Simulation summary

double perovskite Ba2InNbO6 by hybrid DFT (HSE06) → atomic volume 14 Å³/atom
delafossite CuO2Y [R-3m] by DFT (r2SCAN) → atomic volume 15 Å³/atom
CdPb3Se4 [Pm-3m] by r2SCAN+rVV10 → atomic volume 27 Å³/atom
AsSSc [P4/nmm] by r2SCAN+rVV10 → atomic volume 18 Å³/atom
InN2Sc [Pna2_1] by DFT (r2SCAN) → atomic volume 15 Å³/atom
LaB3O6 [C2/c] by r2SCANh → atomic volume 11 Å³/atom [observed: volume = 10.60 Å³/atom (diffraction)]
KPd3Tl2 [P6/mmm] by DFT (r2SCAN) → atomic volume 22 Å³/atom
Sc4AsSe3 [Pm-3m] by DFT (r2SCAN) → atomic volume 20 Å³/atom